Simulation summary

* orthorhombic Ni2GaAs (space group Pmc2_1): DFT (PBEsol) average volume per atom 13 Å3/atom
* rock-salt NaBr (space group Fm-3m): PET-OMat-S (machine-learned potential) average volume per atom 27 Å3/atom; vs measured: volume 26.65 Å³/atom (305 K, diffraction)
* L10 MnGa (space group P4/mmm): DFT (PBEsol) average volume per atom 13 Å3/atom
* orthorhombic germanium(IV) sulfide (space group Fdd2): DFT (PBE) average volume per atom 29 Å3/atom; vs measured: volume 24.82 Å³/atom (diffraction)
* cubic BaPbZrSnO6 (space group F-43m): SevenNet-l3i5 (machine-learned potential) average volume per atom 15 Å3/atom
* orthorhombic Pb3Se2Te (space group Immm): PET-OMat-S (machine-learned potential) average volume per atom 32 Å3/atom
* SiGe5N8 (space group Pm): PET-OMat-S (machine-learned potential) average volume per atom 12 Å3/atom
* hexagonal AlB5N6 (space group P-62m): GFN1-xTB (tight binding) average volume per atom 10 Å3/atom